Calculated properties

When NpAsS [P4/nmm] (+0.5% equibiaxial strain in (001)) is calculated with PBEsol, the unit cell dimension a is 3.816 angstrom, the unit-cell edge length c is 7.918 angstrom, the theoretical density is 9.909 g cm⁻³, the average nearest-neighbour interatomic distance is 2.720 angstrom, the shortest S nearest-neighbour distance is 2.731 angstrom and the longest S bond length in the first coordination shell is 2.749 angstrom. As measured, unstrained NpAsS (ZrSiS type, P4/nmm) has a = 3.883, c = 8.344 Å.
We ran MACE-MPA-0 (machine-learned potential) on AsTe [Fm-3m] (uniaxial [001] strain of +1%, laterally clamped) and found that its E(ε) − E(0) is 1.078 meV/atom and its uniaxial stress σ (positive in tension) is 1.309 GPa.
We ran N12 on Zr2Nb4TaMoGe4 [I4mm] and found that its enthalpy of formation is -0.56 eV atom⁻¹.
When PtAgCuAl intermetallic [Pmmm] is calculated with LDA, the density of states within about 0.2 eV of the Fermi energy is 0.379 states/eV per atom and the Fermi velocity averaged over the Fermi surface is 6.907 10⁵ m/s.
When In5BP3Sb3 [P3m1] is calculated with PBEsol, the lowest Γ-point phonon frequency excluding acoustic modes (imaginary reported as negative) is 24.46 1/cm.
When BaRhSbO6 [P-31c] is calculated with PBEsol, the net spin moment is 0.22 μ_B/atom.
When tantalum molybdenum telluride (TaMo3Te8) [Imm2] is calculated with mTASK, the density of states within about 0.4 eV of the Fermi energy is 0.291 states/eV per atom.
We ran PBEsol on Cr2NiCu intermetallic [P4/mmm] and found that its net spin moment is 0.00 μ_B/atom.
When Sn2TiS3Se3 [R3] is calculated with r²SCAN, the calculated energy gap is 0.28 eV.
We ran r²SCAN on FeIr6Al [P4/mmm] (spins parallel) and found that its calculated energy gap is 0.00 eV.
We ran HSE06+D3 on C12H9NOS2 [P2_1/c] (2 GPa) and found that its V/N is 9.7 Å³/atom. Experimentally, C12H9NOS2 (P21/c) at ambient pressure has a volume of 11.04 Å³/atom (100 K, diffraction).
When Pb6SSeTe4 [Cm] is calculated with MACE-MPA-0 (machine-learned potential), the Voigt–Reuss–Hill shear modulus is 17.67 GPa, the modulus of elasticity (Hill average) is 45.41 GPa, the Poisson's ratio (Voigt–Reuss–Hill average) is 0.285, the longitudinal wave velocity of the polycrystalline aggregate is 2.750 km s⁻¹, the shear sound speed (polycrystalline) is 1.509 km s⁻¹ and the elastic Debye temperature θD is 155.8 K.